DFT results

formula	symmetry	case	measured	method	remark	result
HfZr<sub>2</sub>Se<sub>6</sub>	C2/m	+2.4% uniaxial deformation along [100]	-	PBE+D3(BJ)	doubtful: the gap is so narrow that the bands may be crossed or inverted	computed E<sub>g</sub> (direct) 0.403 eV
SnSi7	P-43m	-	-	PET-OMAD-S (machine-learned potential)	-	shear modulus (VRH average) 41.31 GPa; E<sub>VRH</sub> 105.7 GPa; c<sub>11</sub> 118.5 GPa; c<sub>12</sub> 60.11 GPa; c<sub>44</sub> 52.14 GPa; VRH Poisson's ratio 0.279
VTaSe<sub>4</sub>	P-6m2	-	-	DFT-LDA	doubtful: it includes the strain energy of another functional's geometry	E<sub>form</sub> -0.8 eV per atom
Hf<sub>3</sub>GeO<sub>8</sub>	P-43m	(111) plane strained biaxially by -1%	-	DFT (PBE)	-	a 5.046 Å; mass per unit volume 9.518 g/cm3; ⟨d<sub>NN</sub>⟩ 1.961 Å; distance from hafnium to the closest atom in its first coordination shell 2.067 Å; longest Hf bond length in the first coordination shell 2.388 Å; relative change in the (111) interplanar spacing 1.116 %
GeSSe	C2	-	GeSSe (β): density 3.6 g/cm³ (after shock compression)	r2SCAN meta-GGA	-	mass per unit volume 4.768 g/cm3; ⟨d<sub>NN</sub>⟩ 2.464 Å; a 12.21 Å; cell parameter along the b axis 7.119 Å; unit-cell parameter c 7.126 Å; conventional-cell β 124.3 degrees
ordered Ta<sub>0.5</sub>Nb<sub>1.5</sub>AsBi	Pmm2	-	-	WC	doubtful: it includes the strain energy of another functional's geometry	E<sub>form</sub> -0.1 eV per atom
NaCaAsO4	Pnma	-	volume 14.32 Å³/atom (173 K, diffraction)	PET-OMat-S (machine-learned potential)	-	cell volume per atom 15 Å³/atom
ordered PbSe<sub>0.25</sub>Te<sub>0.75</sub>	R-3m	+3% [11-20] uniaxial strain, lateral dimensions fixed	-	DFT (PBE)	-	computed E<sub>g</sub> (direct) 0.732 eV
clinoenstatite-type magnesium metagermanate	-	+3.6% uniaxial deformation along [001]	MgGeO3 (C2/c): a = 9.604, b = 8.937, c = 5.16 Å (298 K, X-ray powder diffraction, on the paper's own axes); unstrained MgGeO3 (ilmenite, R-3): density 4.97 g/cm³	DFT (PBEsol)	-	a 9.565 Å; cell parameter along the b axis 8.844 Å; unit-cell parameter c 5.359 Å; mass per unit volume 4.332 g/cm3; ⟨d<sub>NN</sub>⟩ 1.812 Å; longest Ge bond length in the first coordination shell 1.834 Å
SrZrPt<sub>4</sub>	F-43m	(110) plane strained biaxially by -0.75%	-	PET-MAD-S 1.6 (machine-learned potential)	-	cell volume per atom 18 Å³/atom
Hf<sub>3</sub>SnO<sub>8</sub>	P-4m2	-	-	DFT (PBE)	-	computed energy band gap 2.7 eV
CsPbBrCl<sub>2</sub>	P4/mmm	-3% biaxial strain parallel to (100), zero out-of-plane strain	-	r2SCAN meta-GGA	-	harmonic average of the effective mass of holes over crystal directions 0.164 mₑ; strain energy E<sub>s</sub> 15.88 meV atom⁻¹; mean biaxial stress (tension positive) -2.280 GPa
ZrSn<sub>4</sub>S<sub>10</sub>	P-3m1	+1.6% biaxial strain parallel to (0001), zero out-of-plane strain	-	HSE06@PBE	-	computed energy band gap 1.9 eV
ordered Ba<sub>0.5</sub>Sr<sub>0.5</sub>O	R-3m	-	-	PBEsol+D3(BJ)	-	lowest zone-center optical phonon frequency (negative if imaginary) 79.98 1/cm; average ε<sub>∞</sub> 4.147
trigonal tellurium	-	-	highest zone-centre phonon 142 cm⁻¹ (Raman)	DFT (PBE)	without LO-TO splitting	top zone-centre optical mode 130 1/cm
rutile tin dioxide	-	+1% uniaxial deformation along [100]	-	rigid-ion Morse (force field)	-	strain energy E<sub>s</sub> 0.667 meV atom⁻¹; longitudinal stress in uniaxial tension (+) or compression (−) 1.798 GPa
LiCuS	F-43m	-	-	DFT (PBEsol)	-	computed E<sub>g</sub> (direct) 0.966 eV
Sn3GeO4	Cm	at 4 GPa	-	rev-vdW-DF2	-	conduction-band effective mass 0.28 mₑ
ZrSnSe<sub>4</sub>	-	isolated sheet, -1.2% equibiaxial in-plane strain	-	PET-OMat-S (machine-learned potential)	-	strain energy E<sub>s</sub> 2.663 meV atom⁻¹; mean in-plane stress (σ<sub>xx</sub> + σ<sub>yy</sub>)/2 (negative in compression) -0.850 N/m
SrAg<sub>2</sub>Si<sub>2</sub>	I4/mmm	(001) plane strained biaxially by +1%	unstrained SrAg2Si2 (I4/mmm): volume 20.11 Å³/atom (diffraction)	PET-OMAD-S (machine-learned potential)	-	cell volume per atom 20 Å³/atom
Co<sub>2</sub>InSb	C2/m	(100) plane strained biaxially by -4.5%	-	DFT (PBEsol)	-	a 12.83 Å; cell parameter along the b axis 3.955 Å; unit-cell parameter c 4.874 Å; mass per unit volume 9.632 g/cm3; ⟨d<sub>NN</sub>⟩ 2.480 Å; distance from antimony to the closest atom in its first coordination shell 2.471 Å
Ca<sub>2</sub>CrO<sub>4</sub>	I4/mmm	-	-	DFT (PBE)	-	cell volume per atom 12 Å³/atom
KInP<sub>2</sub>S<sub>7</sub>	C2	-	-	DFT (PBEsol)	-	conduction-band effective mass 1.31 mₑ
ZnCd<sub>2</sub>Hg<sub>3</sub>S<sub>3</sub>Te<sub>3</sub>	Cm	(001) plane strained biaxially by -1%	-	r2SCAN meta-GGA	-	strain energy E<sub>s</sub> 1.572 meV atom⁻¹; mean biaxial stress (tension positive) -0.867 GPa